Calculated properties

Zn$_2$Ti$_2$SnO$_8$ (space group C2/m); LC-ωPBE; bulk elastic modulus: 157 GPa
HfCu$_4$Zn (space group F-43m); PBEsol; VRH Poisson's ratio: 0.299; longitudinal acoustic velocity (polycrystalline average): 4.904 km s⁻¹; aggregate shear-wave velocity V$_S$: 2.626 km s⁻¹; Debye temperature from elastic constants: 369.3 K
In$_4$Al$_2$NAs$_5$ (space group P3m1), -1% biaxial strain in the (0001) plane; PBEsol; strain energy per atom: 2.034 meV/atom; ⟨σ$_∥$⟩ (tension positive): -1.322 GPa
CoPtNi$_2$Si$_4$ (space group Pm); PET-OMat-S (machine-learned potential); E$_{form}$: -0.54 eV/atom
wurtzite CdSe, +1.2% uniaxial strain along [1-100]; MACE-MPA-0+D3(BJ) (machine-learned potential); cell volume per atom: 29.1 Å3/atom; vs lab value: unstrained CdSe (P63mc): volume 28.05 Å³/atom (diffraction)
2H-SrNiO$_3$, +2.4% biaxial strain in the (11-20) plane; r2SCAN+SOC (remark: doubtful); hole effective mass m$_h$* harmonically averaged over directions: 3.977 m_e
CdHg$_3$Se$_3$Te (space group Amm2); MACE-MPA-0+D3(BJ) (machine-learned potential); E$_{form}$: -0.25 eV/atom
Zr$_2$FeSi$_3$ (space group P6$_3$/mmc); LDA (remark: doubtful: it includes the strain energy of another functional's geometry); E$_{form}$: -0.79 eV/atom